Ta<sub>2</sub>Ba<sub>3</sub>O<sub>8</sub> [R-3m] was studied in SevenNet-l3i5+D3(BJ) (machine-learned potential), where its elastic tensor component C<sub>44</sub> equals 20.38 GPa, its maximum phonon frequency at Γ (simulation cell) equals 855.8 cm-1, its polycrystalline Poisson's ratio ν (Hill average) equals 0.344, its polycrystalline P-wave velocity equals 3.999 km/s, its v<sub>t</sub> (polycrystal) equals 1.951 km/s and its Debye temperature derived from elastic moduli equals 250.1 K.
Within MACE-MPA-0 (machine-learned potential), Zn<sub>5</sub>AgNi<sub>4</sub> [P4/mmm] is found to have an elastic tensor component C<sub>44</sub> of 75.23 GPa and a polycrystalline Poisson's ratio ν (Hill average) of 0.375.
ordered Hg<sub>0.5</sub>Cd<sub>0.5</sub>Te [P-4m2] was studied in DFT (PBE), where its elastic tensor component C<sub>44</sub> equals 21.31 GPa, its polycrystalline Poisson's ratio ν (Hill average) equals 0.336, its polycrystalline P-wave velocity equals 3.076 km/s, its v<sub>t</sub> (polycrystal) equals 1.529 km/s and its Debye temperature derived from elastic moduli equals 155.0 K.
Within PET-OMat-S (machine-learned potential), MnNiAs2O6 [R3m] is found to have an elastic tensor component C<sub>44</sub> of 26.17 GPa, a maximum phonon frequency at Γ (simulation cell) of 717.9 cm-1, a polycrystalline Poisson's ratio ν (Hill average) of 0.292, a polycrystalline P-wave velocity of 5.189 km/s, a v<sub>t</sub> (polycrystal) of 2.811 km/s and a Debye temperature derived from elastic moduli of 399.1 K.
Within PET-OMat-S (machine-learned potential), Ti<sub>2</sub>RbCP [P4mm] is found to have an elastic tensor component C<sub>44</sub> of 4.62 GPa and a polycrystalline Poisson's ratio ν (Hill average) of 0.347.
ZnRbCl<sub>3</sub> [P6<sub>3</sub>/mmc] was studied in optB88-vdW, where its elastic tensor component C<sub>44</sub> equals 1.60 GPa and its polycrystalline Poisson's ratio ν (Hill average) equals 0.363.
Within MEAM (force field), NiCoFe<sub>2</sub> [I4/mmm] (remark: doubtful: it relaxed to a cell whose proportions differ from the given one's by over 8%) is found to have an elastic tensor component C<sub>44</sub> of 98.54 GPa, a polycrystalline Poisson's ratio ν (Hill average) of 0.376, a polycrystalline P-wave velocity of 5.725 km/s, a v<sub>t</sub> (polycrystal) of 2.556 km/s and a Debye temperature derived from elastic moduli of 380.0 K.
ordered Sn<sub>0.25</sub>Ge<sub>0.5625</sub>Si<sub>0.1875</sub> [P3m1] was studied in GFN1-xTB (tight binding), where its elastic tensor component C<sub>44</sub> equals 21.91 GPa, its polycrystalline Poisson's ratio ν (Hill average) equals 0.336 and its empirical-model Hv equals 3.531 GPa.
Within PET-OMat-S+D3(BJ) (machine-learned potential), ordered SnS<sub>1.4</sub>Se<sub>0.6</sub> [P3m1] is found to have an elastic tensor component C<sub>44</sub> of 7.83 GPa and a polycrystalline Poisson's ratio ν (Hill average) of 0.268.
LaGe<sub>2</sub>TaO<sub>8</sub> [I-4m2] was studied in MACE-MPA-0+D3(BJ) (machine-learned potential), where its elastic tensor component C<sub>44</sub> equals 61.37 GPa, its maximum phonon frequency at Γ (simulation cell) equals 851.4 cm-1, its polycrystalline Poisson's ratio ν (Hill average) equals 0.334, its polycrystalline P-wave velocity equals 6.502 km/s, its v<sub>t</sub> (polycrystal) equals 3.249 km/s and its Debye temperature derived from elastic moduli equals 464.0 K.
Within PET-MAD-S 1.6 (machine-learned potential), Li2CuAlAs2 [R3m] is found to have an elastic tensor component C<sub>44</sub> of 15.68 GPa.
Hf2VRe3 [P63/mmc] was studied in SevenNet-l3i5 (machine-learned potential), where its elastic tensor component C<sub>44</sub> equals 3.04 GPa and its polycrystalline Poisson's ratio ν (Hill average) equals 0.479.
Within SevenNet-l3i5 (machine-learned potential), CoRh [P-6m2] is found to have an elastic tensor component C<sub>44</sub> of 67.83 GPa.
NbTaLi<sub>2</sub>O<sub>6</sub> [R3] was studied in SevenNet-l3i5 (machine-learned potential), where its elastic tensor component C<sub>44</sub> equals 45.67 GPa, its polycrystalline Poisson's ratio ν (Hill average) equals 0.284, its polycrystalline P-wave velocity equals 5.606 km/s, its v<sub>t</sub> (polycrystal) equals 3.077 km/s and its Debye temperature derived from elastic moduli equals 459.0 K.
Within PBE+D3(BJ), MoPBr [P6<sub>3</sub>mc] (remark: doubtful) is found to have an elastic tensor component C<sub>44</sub> of 33.55 GPa and a polycrystalline Poisson's ratio ν (Hill average) of 0.212.
Within DFT (PBE), Cd2AsCl [P3m1] (remark: doubtful) is found to have an elastic tensor component C<sub>44</sub> of 5.20 GPa, a polycrystalline Poisson's ratio ν (Hill average) of 0.394, a polycrystalline P-wave velocity of 2.652 km/s, a v<sub>t</sub> (polycrystal) of 1.107 km/s and a Debye temperature derived from elastic moduli of 118.5 K.
Within DFT (PBEsol), BaTe<sub>2</sub>S [P-42<sub>1</sub>m] is found to have an elastic tensor component C<sub>44</sub> of 20.39 GPa, a maximum phonon frequency at Γ (simulation cell) of 290.2 cm-1 and a polycrystalline Poisson's ratio ν (Hill average) of 0.295.
Within PET-OMat-S (machine-learned potential), Ni<sub>2</sub>TiBe [P4/mmm] is found to have an elastic tensor component C<sub>44</sub> of 95.32 GPa.
Within EAM (force field), L10 PdNi [P4/mmm] is found to have an elastic tensor component C<sub>44</sub> of 79.23 GPa, a polycrystalline Poisson's ratio ν (Hill average) of 0.356, a polycrystalline P-wave velocity of 4.601 km/s, a v<sub>t</sub> (polycrystal) of 2.176 km/s and a Debye temperature derived from elastic moduli of 309.0 K.
Within PET-OMAD-S (machine-learned potential), ordered HgS<sub>0.5</sub>Se<sub>0.5</sub> [P3m1] is found to have an elastic tensor component C<sub>44</sub> of 11.99 GPa, a polycrystalline Poisson's ratio ν (Hill average) of 0.382, a polycrystalline P-wave velocity of 3.021 km/s, a v<sub>t</sub> (polycrystal) of 1.322 km/s and a Debye temperature derived from elastic moduli of 148.1 K.
Sn<sub>2</sub>Si<sub>3</sub>C<sub>2</sub>Ge<sub>3</sub> [R3m] was studied in PET-MAD-S 1.6 (machine-learned potential), where its elastic tensor component C<sub>44</sub> equals 42.64 GPa, its polycrystalline Poisson's ratio ν (Hill average) equals 0.281, its empirical-model Hv equals 6.674 GPa, its polycrystalline P-wave velocity equals 5.438 km/s, its v<sub>t</sub> (polycrystal) equals 3.003 km/s and its Debye temperature derived from elastic moduli equals 372.7 K.
Within MACE-MPA-0 (machine-learned potential), PtNiAl3 [P3m1] is found to have an elastic tensor component C<sub>44</sub> of 79.65 GPa.
Within SevenNet-l3i5+D3(BJ) (machine-learned potential), ScYLa<sub>2</sub>O<sub>6</sub> [R3] is found to have an elastic tensor component C<sub>44</sub> of 55.41 GPa, a maximum phonon frequency at Γ (simulation cell) of 624.1 cm-1, an energy of mixing ΔE<sub>mix</sub> (reference states: Y<sub>3</sub>ScO<sub>6</sub> and La<sub>3</sub>ScO<sub>6</sub>, both in space group R3) of -39.78 meV atom⁻¹, a polycrystalline Poisson's ratio ν (Hill average) of 0.297, a polycrystalline P-wave velocity of 5.868 km/s and a v<sub>t</sub> (polycrystal) of 3.155 km/s.
Within MACE-MPA-0 (machine-learned potential), Cu<sub>3</sub>AgO<sub>2</sub> [R-3m] is found to have an elastic tensor component C<sub>44</sub> of 2.42 GPa, a polycrystalline Poisson's ratio ν (Hill average) of 0.465, a polycrystalline P-wave velocity of 3.533 km/s, a v<sub>t</sub> (polycrystal) of 0.902 km/s and a Debye temperature derived from elastic moduli of 125.6 K.
Within MACE-MPA-0 (machine-learned potential), wurtzite InN [P63mc] is found to have an elastic tensor component C<sub>44</sub> of 49.40 GPa, a polycrystalline Poisson's ratio ν (Hill average) of 0.300, a polycrystalline P-wave velocity of 5.247 km/s, a v<sub>t</sub> (polycrystal) of 2.806 km/s and a Debye temperature derived from elastic moduli of 369.0 K. Experimentally, it has a Debye temperature of 660 K (298 K). Experimentally, InN (P63mc) has a C44 of 55 GPa (film, grazing-incidence inelastic x-ray scattering).
Hf<sub>2</sub>SSe<sub>2</sub>Te [P3m1] was studied in PBE+D3(BJ), where its elastic tensor component C<sub>44</sub> equals 13.91 GPa and its polycrystalline Poisson's ratio ν (Hill average) equals 0.206.
Within SevenNet-l3i5 (machine-learned potential), Al<sub>5</sub>GaN<sub>6</sub> [P31m] is found to have an elastic tensor component C<sub>44</sub> of 103.0 GPa, a polycrystalline Poisson's ratio ν (Hill average) of 0.257 and an empirical-model Hv of 16.80 GPa.
Within DFT (PBEsol), InAl<sub>2</sub>ScO<sub>6</sub> [R3] is found to have an elastic tensor component C<sub>44</sub> of 92.91 GPa, a maximum phonon frequency at Γ (simulation cell) of 678.3 cm-1, an energy of mixing ΔE<sub>mix</sub> (reference states: ScAl<sub>3</sub>O<sub>6</sub> and ScIn<sub>3</sub>O<sub>6</sub>, both in space group R3) of 46.40 meV atom⁻¹, a polycrystalline Poisson's ratio ν (Hill average) of 0.294, a polycrystalline P-wave velocity of 8.206 km/s and a v<sub>t</sub> (polycrystal) of 4.433 km/s.
Zr<sub>2</sub>HfLa<sub>4</sub>O<sub>12</sub> [R-3] was studied in MACE-MPA-0 (machine-learned potential), where its elastic tensor component C<sub>44</sub> equals 72.91 GPa, its maximum phonon frequency at Γ (simulation cell) equals 709.5 cm-1, its energy of mixing ΔE<sub>mix</sub> (reference states: La<sub>4</sub>Zr<sub>3</sub>O<sub>12</sub> and La<sub>4</sub>Hf<sub>3</sub>O<sub>12</sub>, both in space group R-3) equals -1.432 meV atom⁻¹, its polycrystalline Poisson's ratio ν (Hill average) equals 0.289, its polycrystalline P-wave velocity equals 5.759 km/s and its v<sub>t</sub> (polycrystal) equals 3.137 km/s.
Within PET-MAD-S 1.6 (machine-learned potential), PbSi<sub>2</sub>N<sub>4</sub> [R3m] is found to have an elastic tensor component C<sub>44</sub> of 86.82 GPa and a maximum phonon frequency at Γ (simulation cell) of 891.5 cm-1.
Within Stillinger-Weber (force field), Zn4SSeTe2 [P3m1] is found to have an elastic tensor component C<sub>44</sub> of 27.32 GPa, a polycrystalline Poisson's ratio ν (Hill average) of 0.324, a polycrystalline P-wave velocity of 5.013 km/s, a v<sub>t</sub> (polycrystal) of 2.555 km/s and a Debye temperature derived from elastic moduli of 291.8 K.
ordered PbS<sub>0.6</sub>Te<sub>0.4</sub> [R-3m] was studied in PET-MAD-S 1.6 (machine-learned potential), where its elastic tensor component C<sub>44</sub> equals 38.60 GPa, its polycrystalline Poisson's ratio ν (Hill average) equals 0.286, its polycrystalline P-wave velocity equals 3.240 km/s, its v<sub>t</sub> (polycrystal) equals 1.774 km/s and its Debye temperature derived from elastic moduli equals 189.7 K.